Calculations on ZnPtAs₂ (No. 160) with PET-MAD-S 1.6 (machine-learned potential) yield a shear modulus (Hill average) of 11.28 GPa, a Young's modulus (Hill average) of 32.30 GPa, an elastic constant C11 of 94.81 GPa, an elastic constant C12 of 66.69 GPa, an elastic constant C13 of 70.43 GPa and an elastic constant C33 of 104.9 GPa.
Calculations on Y₄InN₅ (No. 166) with PET-OMat-S (machine-learned potential) yield a shear modulus (Hill average) of 96.65 GPa, a Young's modulus (Hill average) of 239.8 GPa, an elastic constant C11 of 302.3 GPa, an elastic constant C12 of 90.80 GPa, an elastic constant C13 of 76.17 GPa and an elastic constant C33 of 297.2 GPa.
Calculations on GeTi3O8 (C2) with PET-OMat-S (machine-learned potential) yield a shear modulus (Hill average) of 19.35 GPa, a Young's modulus (Hill average) of 54.25 GPa, a Poisson's ratio (Hill average) of 0.402, a longitudinal speed of sound in a polycrystal of 7.703 km/s, a transverse speed of sound in a polycrystal of 3.119 km/s and an elastic Debye temperature of 364.8 K.
Calculations on Al₃PSb₂ (No. 156) (on the lattice of Al3AsSb2) with DFT-PBEsol yield a shear modulus (Hill average) of 30.17 GPa, a Young's modulus (Hill average) of 75.91 GPa, an elastic constant C11 of 94.07 GPa, an elastic constant C12 of 34.78 GPa, an elastic constant C13 of 24.65 GPa and an elastic constant C33 of 115.1 GPa.
With CHGNet 0.3.0 (machine-learned potential), we obtain for LaAlLu₂O₆ (No. 38) a shear modulus (Hill average) of 52.33 GPa, a Young's modulus (Hill average) of 140.2 GPa, a Poisson's ratio (Hill average) of 0.340, a longitudinal speed of sound in a polycrystal of 5.233 km/s, a transverse speed of sound in a polycrystal of 2.579 km/s and an elastic Debye temperature of 367.5 K.
Calculations on wurtzite cadmium selenide with PET-OMAD-S (machine-learned potential) yield a shear modulus (Hill average) of 14.21 GPa, a Young's modulus (Hill average) of 39.02 GPa, an elastic constant C11 of 70.72 GPa, an elastic constant C12 of 44.69 GPa, an elastic constant C13 of 37.22 GPa and an elastic constant C33 of 82.01 GPa. Measurements on CdSe (P63mc) find a shear modulus of 15.3 GPa, a Young's modulus of 50 GPa, a C11 of 74.9 GPa (single crystal, 300 K), a C12 of 46.1 GPa, a C13 of 39.3 GPa (hexagonal, point group 6mm, single crystal) and a C33 of 84.3 GPa.
Calculations on ordered Mg₀.₂Zn₀.₈O (No. 160) with SevenNet-0 (machine-learned potential) yield a shear modulus (Hill average) of 38.55 GPa, a Young's modulus (Hill average) of 104.9 GPa, an elastic constant C11 of 197.0 GPa, an elastic constant C12 of 99.04 GPa, an elastic constant C13 of 83.01 GPa and an elastic constant C33 of 210.3 GPa.
With PET-MAD-S 1.6 (machine-learned potential), we obtain for Ti4C3N (Pm-3m) a shear modulus (Hill average) of 182.0 GPa, a Young's modulus (Hill average) of 441.1 GPa, an elastic constant C11 of 530.9 GPa, an elastic constant C12 of 117.2 GPa and an elastic constant C44 of 167.1 GPa.
Calculations on Ti₃Si₃N₈ (No. 174) with PET-OMAD-S+D3(BJ) (machine-learned potential) yield a shear modulus (Hill average) of 47.40 GPa, a Young's modulus (Hill average) of 130.5 GPa, an elastic constant C11 of 226.5 GPa, an elastic constant C12 of 160.6 GPa, an elastic constant C13 of 118.2 GPa and an elastic constant C33 of 356.1 GPa.
Calculations on RuNiSi₂ (No. 4) with DFT-PBEsol (remark: doubtful) yield a shear modulus (Hill average) of 106.1 GPa, a Young's modulus (Hill average) of 276.3 GPa, a Poisson's ratio (Hill average) of 0.302, a longitudinal speed of sound in a polycrystal of 7.062 km/s, a transverse speed of sound in a polycrystal of 3.763 km/s and an elastic Debye temperature of 547.3 K.
With PBE+D3(BJ), we obtain for BiSbSe₃ (No. 160) a shear modulus (Hill average) of 25.32 GPa, a Young's modulus (Hill average) of 62.88 GPa, an elastic constant C11 of 89.98 GPa, an elastic constant C12 of 24.54 GPa, an elastic constant C13 of 25.69 GPa and an elastic constant C33 of 48.37 GPa.
With PET-OMat-S (machine-learned potential), we obtain for CaB₂CrO₆ (No. 148) a shear modulus (Hill average) of 51.08 GPa, a Young's modulus (Hill average) of 133.3 GPa, an elastic constant C11 of 249.5 GPa, an elastic constant C12 of 93.82 GPa, an elastic constant C13 of 67.81 GPa and an elastic constant C33 of 130.3 GPa.
Calculations on La₃InSi (No. 221) with PET-OMat-S (machine-learned potential) yield a shear modulus (Hill average) of 23.97 GPa, a Young's modulus (Hill average) of 57.96 GPa, an elastic constant C11 of 95.03 GPa, an elastic constant C12 of 2.31 GPa, an elastic constant C44 of 14.90 GPa and a Poisson's ratio (Hill average) of 0.209.
Calculations on Ga₇N₂P₅ (No. 160) with PET-OMat-S (machine-learned potential) yield a shear modulus (Hill average) of 50.25 GPa, a Young's modulus (Hill average) of 125.9 GPa, an elastic constant C11 of 150.3 GPa, an elastic constant C12 of 54.30 GPa, an elastic constant C13 of 39.97 GPa and an elastic constant C33 of 196.9 GPa.
With SevenNet-l3i5 (machine-learned potential), we obtain for SnGeTiSiO₈ (No. 44) a shear modulus (Hill average) of 115.2 GPa, a Young's modulus (Hill average) of 293.0 GPa, a Poisson's ratio (Hill average) of 0.272, a longitudinal speed of sound in a polycrystal of 8.281 km/s, a transverse speed of sound in a polycrystal of 4.637 km/s and an elastic Debye temperature of 708.3 K.
Calculations on Y₂ScAlN₄ (No. 139) with SevenNet-l3i5 (machine-learned potential) yield a shear modulus (Hill average) of 110.4 GPa, a Young's modulus (Hill average) of 275.4 GPa, an elastic constant C11 of 298.4 GPa, an elastic constant C12 of 105.1 GPa, an elastic constant C13 of 124.0 GPa and an elastic constant C33 of 340.6 GPa.
Calculations on Y6InGaC2 (Fm-3m) with DFT-PBEsol yield a shear modulus (Hill average) of 67.17 GPa, a Young's modulus (Hill average) of 158.9 GPa, an elastic constant C11 of 183.7 GPa, an elastic constant C12 of 33.50 GPa, an elastic constant C44 of 62.36 GPa and a Poisson's ratio (Hill average) of 0.183.
Calculations on SrMg₂Sb₂ (No. 164) with DFT-PBE yield a shear modulus (Hill average) of 25.48 GPa, a Young's modulus (Hill average) of 62.45 GPa, an elastic constant C11 of 74.77 GPa, an elastic constant C12 of 23.65 GPa and an elastic constant C13 of 20.17 GPa.
With MACE-MPA-0 (machine-learned potential), we obtain for Ta₃V₃B₈ (No. 8) a shear modulus (Hill average) of 220.9 GPa, a Young's modulus (Hill average) of 544.3 GPa, a Poisson's ratio (Hill average) of 0.232, a longitudinal speed of sound in a polycrystal of 8.083 km/s, a transverse speed of sound in a polycrystal of 4.774 km/s and an elastic Debye temperature of 741.6 K.
With MACE-MPA-0 (machine-learned potential), we obtain for TiTaCo₆ (No. 123) a shear modulus (Hill average) of 97.41 GPa, a Young's modulus (Hill average) of 253.2 GPa, an elastic constant C11 of 298.3 GPa, an elastic constant C12 of 162.8 GPa, an elastic constant C13 of 178.3 GPa and an elastic constant C33 of 263.7 GPa.
Calculations on tin monoselenide (No. 225) (on the lattice of GeSe) with DFT-PBE yield a shear modulus (Hill average) of 37.20 GPa, a Young's modulus (Hill average) of 100.2 GPa, an elastic constant C11 of 275.8 GPa, an elastic constant C12 of 24.71 GPa, an elastic constant C44 of 11.13 GPa and a Poisson's ratio (Hill average) of 0.346. Experimentally, unstrained SnSe (Pnma) has a shear modulus of 9.7 GPa (ultrasonic pulse echo) and a Poisson's ratio of 0.37 (ultrasonic pulse echo). Experimentally, unstrained SnSe (α, Pnma) has a Young's modulus of 39 GPa.
Calculations on HfMoCN (No. 156) with MACE-MPA-0 (machine-learned potential) (remark: doubtful: it relaxed to a cell whose proportions differ from the given one's by over 8%) yield a shear modulus (Hill average) of 128.1 GPa, a Young's modulus (Hill average) of 327.7 GPa, an elastic constant C11 of 474.6 GPa, an elastic constant C12 of 182.6 GPa, an elastic constant C13 of 139.5 GPa and an elastic constant C33 of 375.9 GPa.
With DFT-PBE, we obtain for InAlAsSb (R3m) (on the lattice of InGaAsSb) (remark: doubtful) a shear modulus (Hill average) of 25.49 GPa, a Young's modulus (Hill average) of 65.10 GPa, an elastic constant C11 of 87.29 GPa, an elastic constant C12 of 33.40 GPa, an elastic constant C13 of 25.18 GPa and an elastic constant C33 of 95.39 GPa.
Calculations on V₆PtPd (No. 200) with MACE-MPA-0 (machine-learned potential) yield a shear modulus (Hill average) of 74.68 GPa, a Young's modulus (Hill average) of 196.6 GPa, an elastic constant C11 of 290.1 GPa, an elastic constant C12 of 122.3 GPa and an elastic constant C44 of 69.11 GPa.
With DFT (LDA), we obtain for MgSnO3 (Pm-3m) a shear modulus (Hill average) of 75.07 GPa, a Young's modulus (Hill average) of 197.6 GPa, an elastic constant C11 of 340.1 GPa, an elastic constant C12 of 98.16 GPa and an elastic constant C44 of 54.00 GPa.
Calculations on InAlAsBi (No. 160) with SevenNet-l3i5 (machine-learned potential) yield a shear modulus (Hill average) of 14.59 GPa, a Young's modulus (Hill average) of 39.10 GPa, an elastic constant C11 of 59.34 GPa, an elastic constant C12 of 29.08 GPa, an elastic constant C13 of 29.18 GPa and an elastic constant C33 of 74.34 GPa.
Calculations on fcc copper with CHGNet 0.3.0 (machine-learned potential) yield a shear modulus (Hill average) of 31.10 GPa, a Young's modulus (Hill average) of 87.96 GPa, an elastic constant C11 of 188.8 GPa, an elastic constant C12 of 161.9 GPa, an elastic constant C44 of 53.96 GPa and a Poisson's ratio (Hill average) of 0.414. In experiments on it, the shear modulus is 45 GPa (291 K), the Young's modulus is 125 GPa (fcc), the C11 is 168 GPa (fcc, single crystal, 298 K), the C12 is 121.4 GPa (single crystal, 300 K), the C44 is 75.4 GPa (fcc) and the Poisson's ratio is 0.346.
With PBE+D3(BJ), we obtain for AsSbSe₂Te (No. 160) a shear modulus (Hill average) of 27.71 GPa, a Young's modulus (Hill average) of 68.59 GPa, an elastic constant C11 of 95.63 GPa, an elastic constant C12 of 28.35 GPa and an elastic constant C13 of 28.10 GPa.
Calculations on rock-salt lead(II) selenide (No. 225) with rev-vdW-DF2 yield a shear modulus (Hill average) of 28.70 GPa, a Young's modulus (Hill average) of 72.33 GPa, an elastic constant C11 of 129.8 GPa, an elastic constant C12 of 10.50 GPa and an elastic constant C44 of 16.73 GPa. Experimentally, it has a shear modulus of 25.4 GPa, a Young's modulus of 64.8 GPa, a C11 of 123.7 GPa (300 K), a C12 of 19.7 GPa (rock salt, 77.4 K) and a C44 of 16.42 GPa (rock salt, 195.8 K).
With PET-OMAD-S (machine-learned potential), we obtain for InAl₂P₃ (No. 44) a shear modulus (Hill average) of 36.55 GPa and a Young's modulus (Hill average) of 94.54 GPa.
With rev-vdW-DF2, we obtain for SrBrI (P3m1) a shear modulus (Hill average) of 6.54 GPa, a Young's modulus (Hill average) of 16.82 GPa, an elastic constant C11 of 29.48 GPa, an elastic constant C12 of 8.67 GPa and an elastic constant C13 of 8.28 GPa.
With DFT (LDA), we obtain for magnesium iodide (No. 166) a shear modulus (Hill average) of 12.11 GPa, a Young's modulus (Hill average) of 30.67 GPa, an elastic constant C11 of 53.73 GPa, an elastic constant C12 of 15.80 GPa and an elastic constant C13 of 9.62 GPa.